First-principles data

Crystal, Symmetry, Case, Theory, Remark, Result, experiment
tantalum dioxide, P21/c, -, DFT (PBEsol), -, volume 12 Å³/atom, TaO2 (I41/a): volume = 11.31 Å³/atom (diffraction)
Ta2Re, I4/mmm, -, r2SCAN meta-GGA, -, elastic constant C13 172.1 GPa; elastic constant C33 414.9 GPa; elastic constant C44 137.0 GPa; Poisson's ratio (Hill average) 0.279; longitudinal speed of sound in a polycrystal 4.952 km/s; transverse speed of sound in a polycrystal 2.742 km/s, -
Pt5PdS12, C2/m, uniaxial [100] strain of +1.6%, r2SCAN+D3(BJ), -, lattice constant a 6.218 Å; lattice constant b 10.55 Å; lattice constant c 10.73 Å; density 7.058 g/cm³; mean distance to the nearest neighbour 2.385 Å; shortest distance from Pd to its first shell of neighbours 2.390 Å, -
W2Ru4IrPt, C2, C2 atomic arrangement, r2SCAN+D3(BJ)-ATM+SOC, doubtful: it includes the strain energy of another functional's geometry, energy of formation -0.2 eV/atom, -
Ti4Ru5Al, P4/mmm, -, PET-OMat-S (machine-learned potential), -, lowest optical phonon at the zone centre (negative if imaginary) 69.42 cm⁻¹, -
beta-polonium, -, -, r2SCAN meta-GGA, doubtful, density of states within about 0.2 eV of the Fermi level 0.567 states/eV per atom; mean Fermi velocity 16.67 10⁵ m/s, -
Hf2Ag5, I4/mmm, -, r2SCAN meta-GGA, -, reflectance at 589 nm 60.05 %; refractive index at 589 nm 2.508; extinction coefficient at 589 nm 3.579; refractive index at 193 nm 1.119; extinction coefficient at 193 nm 1.622, -
IrNi5, C2/m, -, PET-OMat-S (machine-learned potential), -, lowest optical phonon at the zone centre (negative if imaginary) 138.4 cm⁻¹, -
iron tetraboride, Pnnm, "(001) biaxial strain, ε = -3%", DFT (PBEsol), -, volume 7 Å³/atom, unstrained FeB4 (Pnnm): volume = 7.28 Å³/atom (diffraction)
KBiN2, Fd-3m, with the lattice vectors of KTaN2, DFT (PBEsol), -, calculated band gap 0.0 eV, -
La7YO12, Pm, at 3 gigapascals, r2SCAN meta-GGA, -, median energy of the optical transitions 8.825 eV, -
Zr3MnAl3Si2, P-62m, -, r2SCAN+rVV10, -, density of states within about 0.2 eV of the Fermi level 0.416 states/eV per atom, -